Simulation summary

| Crystal | System | Method | low-frequency dielectric constant | experiment |
|---|---|---|---|---|
| PbFCl-type BaFI | uniaxially strained by -2.25% along [110], zero transverse strain | DFT-r2SCAN | 9 | unstrained BaFI (P4/nmm): static permittivity 8.8 |